Li2TlCl3 (Immm) | r2SCAN | atomic volume: 22.5 Å3/atom
V3Mo3Sb2 (R32) | PBEsol | atomic volume: 15.3 Å3/atom
Hf5Mn4Ru (P4/mmm) | PBEsol | atomic volume: 15.5 Å3/atom
CsHg2GaSe4 (I222) | PBEsol | atomic volume: 31.4 Å3/atom
Rb2LiVS4 (Fddd) | CHGNet 0.3.0+D3(BJ) (machine-learned potential) | atomic volume: 25.6 Å3/atom; vs measured: volume = 27.53 Å³/atom (diffraction)
LuCu2O4 (I4_1/a) | SevenNet-l3i5 (machine-learned potential) | atomic volume: 10.7 Å3/atom
Zr3Fe2Au (P4/mmm) | PBEsol | atomic volume: 16.6 Å3/atom
Ba2Si (Pnma) | r2SCAN | atomic volume: 38.6 Å3/atom
ordered PbSe0.75Te0.25 (Imm2) | r2SCAN | atomic volume: 31.1 Å3/atom
Zn2SnSeS3 (Cm) | SOGGA11 | atomic volume: 26.2 Å3/atom
HfTaSe (P4/nmm) | r2SCAN+D3(BJ) | atomic volume: 19.7 Å3/atom
BaTlSb (P6_3mc) | PBEsol | atomic volume: 37.2 Å3/atom